PBE+D3 predicts that Bi substituting for Si (site 2 of 5) in Si5C4Ge (Cm) (1 in 15) (remark: doubtful: it includes the strain energy of another functional's geometry) has an energy of substitution of 4.59 eV.
PBEsol gives a neutral K vacancy in K2MnV2O7 (P-421m) (24-atom cell, from the pure elements) a defect formation enthalpy ΔH_f of 2.98 eV.
PBEsol+SOC predicts that a (0001) slab of hcp lutecium (10.7-Å-thick slab) has a N(E) within ~0.2 eV of E_F of 2.062 states/eV per atom.
PBEsol gives a P substitutional on N (P_N) (site 3 of 4) in Hf8N5 (P-4m2) (substitution level 1/10) a N(E) within ~0.4 eV of E_F of 0.458 states/eV per atom.
r2SCAN gives a (100) slab of PdNiGeSi (Pmn21) (3.5-Å-thick slab) a N(E) within ~0.2 eV of E_F of 0.475 states/eV per atom.
When bulk YN (Fm-3m) is measured, the smallest direct gap is 1.45 eV (powder, optical absorption edge). HSE06@PBE gives the (001) surface of rock-salt YN (Fm-3m) (22.1 Å film) a calculated direct gap E_g,dir of 1.305 eV.
r2SCAN+rVV10 gives CoNi4Si10 (Immm) (remark: doubtful: the average over energy may be far from the value at the Fermi level itself, and can even change the other way) a N(E) within ~0.4 eV of E_F of 0.183 states/eV per atom.
HSE06 gives a Br substitutional on Se (Br_Se) (site 4 of 4) in a sheet of BiSb3Se4Te2 (substitution level 1/8) a calculated largest E_g near the Fermi energy of 0.993 eV and a calculated energy gap between occupied and unoccupied states of 0.000 eV.
PET-OMat-S (machine-learned potential) gives RuCoAl2 (P4/mmm) a min. optical phonon freq. at Γ (imag. as negative) of 174.8 cm-1.
PBE+D3(BJ) predicts that a sheet of 1T-TiTe2 (P-3m1) (1 layer) has a mean nearest-neighbour distance of 2.757 angstrom, a vertical height h between the lowest and highest atoms of 3.533 angstrom and a lattice parameter a of 3.667 angstrom.
r2SCAN predicts that YRu3B2 (P6/mmm) has a N(E) within ~0.4 eV of E_F of 0.629 states/eV per atom.
LDA gives the (11-20) surface of Al2AsP (P3m1) (3.9 Å film) a surface energy σ of 0.79 J m-2.
PBE+D3(BJ) gives an isolated sheet of Al2PCl (Pmn21) (thickness of 2 layers) an electron affinity of 5.41 eV.
PBEsol gives ordered Hf0.5Ti0.5O2 (P2/c) an average distance from Hf to its 6 nearest neighbors of 2.069 angstrom.
PBE+D3(BJ) gives Ge substituting for N (site 1 of 2) in β-Si3N4 (P63/m) (1 in 16) (remark: doubtful) a total spin magnetic moment of the cell of 0.333 μ_B and a maximum spin magnetic moment on a single atom of 0.056 μ_B.
PBEsol gives a (110) slab of ordered Ga0.5Al0.5As (Pmn21) (7.2-Å-thick slab) a mean nearest-neighbour distance of 2.500 angstrom, a slab thickness between the outermost nuclei of 6.994 angstrom and a shortest nearest-neighbor distance of 2.390 angstrom.